First-principles data

PtNiGeSi [P21/m], (010) surface, 3.6 Å film by DFT-PBE → surface energy 1.00 J/m2
LiNiP, film with its surfaces parallel to the (100) planes, roughly 8 angstroms thick, using the ordered phase's crystallographic axes by DFT-PBE → lattice constant a 3.725 Å, lattice constant b 5.834 Å, mean distance to the nearest neighbour 2.319 Å, height between the outermost atoms 5.875 Å
hexagonal Y2O2S [P-3m1], (11-20) surface, 5.7 Å film by MACE-MPA-0 (machine-learned potential) → surface energy 1.17 J/m2
PtSeTe(112̄0) [P3m1], 3.9 Å thick by DFT-r2SCAN → electron affinity 4.20 eV
lanthanum aluminum oxide [I4/mcm], neutral aluminum vacancy, supercell of 40 atoms by DFT-PBE → calculated widest gap near the Fermi level 3.534 eV, calculated gap between filled and empty levels 0.000 eV; vs measured: undoped LaAlO3 (amorphous): band gap 5.6 eV
tetragonal double perovskite Sr₂GaSbO₆ by PBE0 → calculated smallest direct gap 3.958 eV
FeNiB2 [Pmc21], (010) surface, 11.7 Å film by DFT-PBEsol → net moment 0.20 μB/atom
In₂GaN₃ [P6₃mc], carbon replacing nitrogen (next to 1 Ga and 3 In), 16.7% C doping by DFT-PBEsol (remark: doubtful) → net spin moment of the cell 0.205 μB, largest spin moment on one atom 0.092 μB
AlBN₂ [P4̄m2], neutral aluminum vacancy, supercell of 64 atoms by WC → calculated widest gap near the Fermi level 2.341 eV, calculated gap between filled and empty levels 0.000 eV
Cs2SnGeBrCl5 [Pmmm] by PBE+D3 → mean electron mass 0.15 m_e
TaNb3O10 [Cm] by DFT (LDA) → energy of formation -3.16 eV/atom
SnGeSb4Se8 [Cm], sheet, 1 layer by PBE+D3(BJ) (remark: doubtful: the gap is so narrow that the bands may be crossed or inverted) → calculated smallest direct gap 0.321 eV
Heusler Ni₂MnSn by SevenNet-0 (machine-learned potential) → volume 13.8 Å³/atom; vs measured: volume 13.85 Å³/atom (diffraction)
rock-salt hafnium monocarbide [Fm3̄m], neutral hafnium vacancy, supercell of 32 atoms by DFT-r2SCAN → mean outward shift of the defect site's first shell of neighbours 0.104 Å, largest shift of a host atom 0.104 Å
germanium monoselenide, 2D sheet by DFT-PBE → electron affinity 3.32 eV
TiO2 [P6222], (11-20) surface, 6.7 Å film by DFT-PBEsol → surface energy 0.55 J/m2; vs measured: TiO2 (rutile, P42/mnm): mean surface energy 2.2 J/m² (surface enthalpy)